DFT results

We ran HSE06 on a Li atom occupying a Mg lattice site in MgGd₃O [R-3m, #166] (1 in 6) and found that its largest local magnetic moment (spin contribution) is 7.149 μ_B. When CdCr₂S₄ [I4₁/amd, #141] is calculated with r²SCAN, the largest local magnetic moment (spin contribution) is 3.073 μ_B. In the lab, CdCr2S4 (normal cubic spinel, Fd-3m) shows an ordered moment of 3 μB (single crystal, for Cr, 2 K, SQUID magnetometry). We ran PBEsol on a neutral O vacancy (site 3 of 5) in BaUSi2O8 [Cmcm] (24-atom cell) (remark: doubtful: differences from other cells or methods may come from unequal k-meshes, smearings or other settings) and found that its largest local magnetic moment (spin contribution) is 1.129 μ_B. When a neutral Sn vacancy in SnGeSi6 [Pmm2] (32-atom cell) is calculated with optB86b-vdW, the largest local magnetic moment (spin contribution) is 0.000 μ_B. When a (0001) slab of NpCl₃ [P6₃/m, #176] (6.3 Å film) is calculated with HSE06, the largest local magnetic moment (spin contribution) is 3.965 μ_B. When Cu₆MnWSe₈ [P-4m2, #115] is calculated with r²SCAN, the largest local magnetic moment (spin contribution) is 3.588 μ_B. We ran PBEsol+SOC on Mn₂HfWO₈ [Cmmm, #65] (remark: not the ground state) and found that its largest local magnetic moment (spin contribution) is 3.610 μ_B and its largest orbital moment magnitude on any atom is 0.036 μ_B. When KMnF4 [P21/c] is calculated with BEEF-vdW, the largest local magnetic moment (spin contribution) is 3.687 μ_B. As measured, it has an ordered moment of 3.06 μB (for Mn, low temperature, neutron diffraction). We ran HLE17 on a sheet of V2CdBr6 and found that its largest local magnetic moment (spin contribution) is 2.825 μ_B. We ran PBEsol on the (11-20) surface of Eu2O2S [P-3m1] (3.8 Å film) (remark: doubtful: differences from other cells or methods may come from unequal k-meshes, smearings or other settings) and found that its largest local magnetic moment (spin contribution) is 6.100 μ_B. When Li₂MgIrO₄ [P2/m, #10] is calculated with HSEsol, the largest local magnetic moment (spin contribution) is 0.683 μ_B. When a neutral Ir-site vacancy (site 1 of 3) in K₃Ir₂O₆ [R-3, #148] (44-atom cell) is calculated with revM06 (remark: doubtful: differences from other cells or methods may come from unequal k-meshes, smearings or other settings), the largest local magnetic moment (spin contribution) is 1.318 μ_B. When Y₂V₂O₇ [C2/m, #12] is calculated with HSE06, the largest local magnetic moment (spin contribution) is 1.068 μ_B. We ran LDA on NiV2O6 [C2/c] and found that its largest local magnetic moment (spin contribution) is 1.515 μ_B. When Ti₂ZrCoRh₂ [I4mm, #107] is calculated with optB86b-vdW (remark: doubtful), the largest local magnetic moment (spin contribution) is 0.000 μ_B. We ran HSE06 on CsAgRuCl₆ [P312, #149] (remark: doubtful: the cells may be in different spin or electronic states, so their differences needn't come from the stated change) and found that its largest local magnetic moment (spin contribution) is 1.468 μ_B. We ran HSE06 on a (110) slab of FePt₄Zn [P4/mmm, #123] (7.7 Å film) (remark: doubtful: the cells may be in different spin or electronic states, so their differences needn't come from the stated change) and found that its largest local magnetic moment (spin contribution) is 3.743 μ_B. When a Re atom occupying a Ge lattice site in MgLa₂GeO₆ [R-3, #148] (1 in 4) is calculated with r2SCAN+rVV10 (remark: doubtful: differences from other cells or methods may come from unequal k-meshes, smearings or other settings), the largest local magnetic moment (spin contribution) is 1.603 μ_B. We ran HSEsol on a two-dimensional structure of VSnPtSe₆ [Cm, #8] (1 layer) and found that its largest local magnetic moment (spin contribution) is 1.326 μ_B. We ran r²SCAN on Ge substituting for P (next to 8 K and 3 Rb) in RbK5P2 [P3m1] (1 in 6) (remark: doubtful) and found that its largest local magnetic moment (spin contribution) is 0.582 μ_B. We ran mBEEF on Cs2NaUCl6 [Fm-3m] and found that its largest local magnetic moment (spin contribution) is 2.931 μ_B. We ran r2SCAN+D3(BJ) on Mg₂VI₆ [P-1, #2] and found that its largest local magnetic moment (spin contribution) is 2.794 μ_B. When a (001) slab of pyroxene SrCoGe₂O₆ (5.3 Å film) is calculated with HSE06 (remark: doubtful: the result may have an error that comes from the set-up or the analysis), the largest local magnetic moment (spin contribution) is 2.649 μ_B. When Mo substituting for Sn in SrSnO3 [Imma] (1 in 8) is calculated with HSE06 (remark: doubtful: two programs disagree under PBEsol), the largest local magnetic moment (spin contribution) is 1.248 μ_B. When Cs2PuCl6 [P-3m1] is calculated with MS1, the largest local magnetic moment (spin contribution) is 4.287 μ_B. When LiFeO₃ [R-3, #148] is calculated with PBEsol+SOC, the largest local magnetic moment (spin contribution) is 2.117 μ_B and the largest orbital moment magnitude on any atom is 0.002 μ_B. We ran HSE06 on a Ge atom occupying a P lattice site (site 1 of 2) in MgSb₂P₂O₁₀ [P1, #1] (1 in 6) (remark: doubtful) and found that its largest local magnetic moment (spin contribution) is 0.189 μ_B. When CrZnSF₅ [P1, #1] is calculated with rMS-RPBEl, the largest local magnetic moment (spin contribution) is 2.863 μ_B. When a (001) slab of HfVO₄ [P2₁/c, #14] (14.6 Å film) is calculated with vdW-DF, the largest local magnetic moment (spin contribution) is 1.626 μ_B. We ran HSEsol on a (11-20) slab of LaFe [R-3m, #166] (3.9 Å film) (remark: doubtful: the result may owe much to the strain of another method's geometry) and found that its largest local magnetic moment (spin contribution) is 2.490 μ_B. When the (001) surface of MnSe2O5 [C2/c] (10.2 Å film) is calculated with r2SCAN+rVV10, the largest local magnetic moment (spin contribution) is 4.399 μ_B. When the (001) surface of CuWO4 [P21/c] (7.9 Å film) is calculated with HSE06 (remark: not the ground state), the largest local magnetic moment (spin contribution) is 0.773 μ_B.